1. La3SnO (space group C2/m): r2SCAN+rVV10 mean Bader charge (La) 1.10 e, mean Bader charge (Sn) -1.88 e, mean Bader charge (O) -1.43 e
2. ordered AgIn0.5Al0.5Te2 (space group I-4): r2SCAN+rVV10 mean electron mass 0.12 m_e
3. LaIrSi (space group P4/nmm): r2SCAN volume 22.1 Å³/atom; vs measured: LaIrSi (P213): volume 21.47 Å³/atom (diffraction)
4. ZrPt9Zn2 (space group P4/mmm): r2SCAN wavelength (dip in reflectance) 740 nm, reflectance (dip in reflectance) 52 %